## MoTi (No. 38)
BEEF-vdW results
volume per atom: 16.1 Å3/atom

## Te4As3PI4 (P3m1), +2.4% uniaxial strain along [1-100]
r2SCAN+D3(BJ) results
volume per atom: 31.7 Å3/atom

## Al$_2$GaInP$_4$ (No. 38), -0.5% (001) biaxial strain
r²SCAN results
volume per atom: 21.5 Å3/atom

## diantimony trioxide (No. 56)
MACE-MPA-0 (machine-learned potential) results
volume per atom: 18.8 Å3/atom
lab value: volume 16.56 Å³/atom (diffraction)

## MoNb$_2$S$_6$ (No. 8)
r2SCAN+D3(BJ) results
volume per atom: 18.8 Å3/atom

## cubic perovskite strontium metasilicate, under 15 GPa pressure
GGA-PBEsol results
volume per atom: 9.2 Å3/atom
lab value: SrSiO3 (C2/c) at ambient pressure: volume 14.92 Å³/atom (293 K, diffraction)

## scheelite-type lead(II) molybdate, under 9 GPa pressure
r²SCAN results
volume per atom: 13.6 Å3/atom
lab value: PbMoO4 (I41/a) at ambient pressure: volume 14.90 Å³/atom (diffraction)

## In$_2$CoSc$_3$ (No. 123), +2.4% (110) biaxial strain
DFT-LDA results
volume per atom: 19.0 Å3/atom